- Na3As [Fm-3m]: PBE (remark: without LO-TO splitting) ω_max(Γ) 174 cm-1
- cubic strontium hafnate, pressurized to 8 GPa: PET-MAD-S 1.6 (machine-learned potential) (remark: without LO-TO splitting) ω_max(Γ) 649 cm-1
- rock-salt tin antimonide [#225], (001)-plane biaxial strain: +2.4%: SevenNet-l3i5 (machine-learned potential) (remark: without LO-TO splitting) ω_max(Γ) 47 cm-1
- diaspore-type HGaO2: PBEsol (remark: without LO-TO splitting) ω_max(Γ) 2495 cm-1
- Co2CuAl2 [#160]: PET-OMat-S (machine-learned potential) (remark: without LO-TO splitting) ω_max(Γ) 356 cm-1
- Ga4TeSe3 [P3m1], -2.4% uniaxial strain along [11-20]: PBE+D3(BJ) (remark: without LO-TO splitting) ω_max(Γ) 305 cm-1
- akimotoite (MgSiO3) [R-3]: rigid-ion Morse (force field) (remark: without LO-TO splitting) ω_max(Γ) 919 cm-1 [expt.: highest zone-centre phonon = 802 cm⁻¹ (powder, 293 K, Raman spectroscopy)]
- rutile-type magnesium fluoride, +2% (001) biaxial strain, out-of-plane dimension fixed: PBE (remark: without LO-TO splitting) ω_max(Γ) 463 cm-1 [expt.: unstrained MgF2 (rutile, P42/mnm): highest zone-centre phonon = 511.2 cm⁻¹ (single crystal, 300 K, Raman spectroscopy)]